compound  space group  functional  result  observed
lanthanum calcium oxyborate (Ca$_4$LaO(BO$_3$)$_3$)  Cm, No. 8  SCAN  lattice constant a 8.125 Å; lattice constant b 15.995 Å; lattice constant c 3.618 Å; cell angle β 101.36 degrees  a = 8.166, b = 16.076, c = 3.631 Å (295 K, powder XRD, on the paper's own axes)
B2 AlSc  Pm$\bar{3}$m, No. 221  HSEsol  formation energy -0.5 eV per atom  -